Simulation summary

Crystal; Symmetry; expt.; Functional; Result
AgF5Pt; C2/c; -; r2SCAN meta-GGA; energy separation between the two highest valence bands 0.06 eV
FeNiAl2; Fm-3m; -; r2SCAN meta-GGA; "d ln μ/d ln V of the magnetic moment μ 3.13; bulk modulus under hydrostatic loading 149 GPa"
CoSTe; P3m1; -; r2SCAN+rVV10; "real part of the dielectric function at 633 nm 5.7; ε″(633 nm) 19"
CdCl8Ge2Pb; P-1; -; r2SCAN+rVV10; formation energy -1.15 eV/atom
α-PbO; P4/nmm; -; r2SCAN+rVV10; "n-type DOS effective mass 0.53 m₀; 300 K effective density of conduction-band states NC 9.8e+18 per cm³; energy separation to the next conduction band 0.00 eV; hole mass 2.0 m₀; mh* (DOS) 4.2 m₀; effective density of states in the valence band at 300 K 2.2e+20 per cm³"
Co3Ni3Ir; P63/m; -; r2SCAN meta-GGA; "plasma energy 3.71 eV; rms electron group velocity at EF 2.59 ×10⁵ m/s; ρ·λ 13.2 ×10⁻¹⁶ Ω m²; smallest principal plasma frequency 3.45 eV; plasma frequency along the direction where it is highest 4.18 eV; ρ0λ along the best axis 11.0 ×10⁻¹⁶ Ω m²"
Ge(SeO3)2; Pa-3; Ge(SeO3)2 (P21/c): band gap = 5.27 eV (powder, optical diffuse reflectance); HSE06 hybrid DFT; computed band-gap energy 5.09 eV
BaInMg; P4/nmm; -; r2SCAN meta-GGA; "minimum magnesium–indium bond distance d_min 3.02 Å; minimum barium–indium bond distance d_min 3.69 Å"
C26H38N6S2; P-1; -; r2SCAN+rVV10 shifted to the HSE06 gap; "energy at which direct absorption first reaches 1 per micrometre 4.68 eV; computed absorption edge offset above Eg 0.12 eV; energy at which direct absorption first reaches 10 per micrometre 5.22 eV; absorption coefficient at 589 nm from direct transitions 0.00 per μm; ideal solar cell efficiency η (thickness L = 0.5 μm, direct absorption) 0.0 %"
Sr2BiZrO6; P21/c; -; r2SCAN meta-GGA; "oxygen 2p occupation number per atom 5.1; occupied O 2p band center relative to the Fermi level -3.24 eV"
HfMgN4Nb2; P2/m; -; r2SCAN meta-GGA; "absorption cross section per unit volume of a small sphere in water from 400 to 700 nm 33 μm²/μm³; absorption cross section per unit volume of a small sphere in water from 700 to 1350 nm 4.0 μm²/μm³"
V3GeN; Cmcm; -; r2SCAN meta-GGA; "PDOS(EF) of vanadium 3d orbitals per eV per atom of V 1.11; PDOS(EF) of germanium 4s orbitals per eV per atom of Ge 0.014; PDOS(EF) of germanium 4p orbitals per eV per atom of Ge 0.12; PDOS(EF) of nitrogen 2p orbitals per eV per atom of N 0.087"
CoGeLi2O4; Pc; -; r2SCAN+U; "minimum germanium–oxygen bond distance d_min 1.76 Å; minimum lithium–oxygen bond distance d_min 1.93 Å; minimum cobalt–oxygen bond distance d_min 1.97 Å"
CsCuF3; I4/mcm; -; HSE06 hybrid DFT; largest absolute integrated magnetization in any Cu atomic sphere 0.79 μB
O4SZn; Pnma; -; r2SCAN meta-GGA; bulk elastic modulus 80 GPa
AgLa2Pd2; P4/mbm; -; r2SCAN meta-GGA; "smallest palladium–palladium separation d_min 2.85 Å; minimum lanthanum–palladium bond distance d_min 2.94 Å; minimum palladium–silver bond distance d_min 3.09 Å"